Calculated properties

Compound	Space group	Method	Enthalpy of formation [eV/atom]	measured
Nb$_5$B$_{12}$	P6/mmm	DFT-PBE	-0.68	-
RaBa$_3$Nb$_2$O$_9$	P321	DFT (r2SCAN)	-3.10	-
CaLaV$_2$O$_6$	P2$_1$	r2SCAN+U	-3.12	-
Ag$_4$NiPd$_3$F$_{12}$	R3	r2SCAN+U	-1.45	-
La$_3$Sn$_2$I	C2/m	DFT-PBE	-0.92	-
TaVNi$_2$B$_6$	Amm2	DFT (r2SCAN)	-0.35	-
Eu4Be3Si3F2	R3m	DFT (r2SCAN)	-1.35	-
BaSr$_2$SnSe$_4$	R$\bar{3}$m	r2SCAN+rVV10	-1.86	-
Pt$_2$TeI$_2$	I$\bar{4}$m2	r2SCAN+D4	-0.23	-
Sr$_2$Mg$_2$ON$_2$	R$\bar{3}$m	DFT (r2SCAN)	-1.47	-
(CO$_2$)(C$_3$N$_3$Cl$_3$)	C2/m	r2SCAN+D4	-0.35	-
Ni$_3$In	P6$_3$/mmc	DFT (r2SCAN)	-0.06	formation enthalpy -47.1 kJ/mol (at 298 K)
Co$_2$SbTe	P$\bar{6}$m2	DFT (r2SCAN)	-0.02	-
TiVO4	Pca21	r2SCAN+U	-2.77	-
FeSiO$_3$(OH)	Pm	DFT (r2SCAN)	-1.94	-
GdCCl	C2/m	r2SCAN+rVV10	-1.50	-